Calculated properties

Formula; Symmetry; Case; Theory; Result; measured
Ca2Al2Sn2O9; Pbcn; -; hybrid DFT (HSE06); computed band-gap energy 4.90 eV; -
NaMn5Cl12; C2/m; -; r2SCAN+U+rVV10; atomic volume 22.9 Å^3/atom; -
bcc Fe; Im-3m; -; r2SCAN+DMFT at 600 K with a fixed double counting, paramagnetic; DMFT gap in the paramagnetic phase 0.0 eV; band gap 0 eV (a metal, no gap)
MnSc2O4; Fd-3m; -; r2SCAN+U; "calculated density 4.01 g cm⁻³; E_hull (compound itself excluded from the hull) 0 meV atom⁻¹"; -
CaAu2Cd5; Immm; (103) surface; DFT (r2SCAN); E_surf 0.61 J/m2; -
Zr3V2Ge3; P63/mcm; -; DFT (r2SCAN); atomic volume 17.5 Å^3/atom; -
SrPd2In; P6_3/mmc; -; DFT (r2SCAN); "calculated density 7.27 g cm⁻³; E_hull (compound itself excluded from the hull) 13 meV atom⁻¹; atomisation energy per atom 3.79 eV per atom; DOS(EF) 0.44 per eV per atom"; -
Ti2CuSb3; P-4m2; -; DFT (r2SCAN); heat of formation -0.33 eV per atom; -
cubic double perovskite Pb2MgWO6; -; -; the RPA on formation and cohesion (on r2SCAN's orbitals); "E_f (RPA) -2.07 eV per atom; RPA cohesive energy 5.12 eV per atom"; -
LaAsTe3; Pna2_1; -; hybrid DFT (HSE06); computed band-gap energy 1.18 eV; -
beta-PtO2; Pnnm; -; DFT (r2SCAN); heat of formation -0.62 eV per atom; PtO2 (phase not stated): formation enthalpy -134 kJ/mol (298 K)
CrB-type YSi; -; -; DFT (r2SCAN); heat of formation -0.90 eV per atom; formation enthalpy -135 kJ/mol (298 K)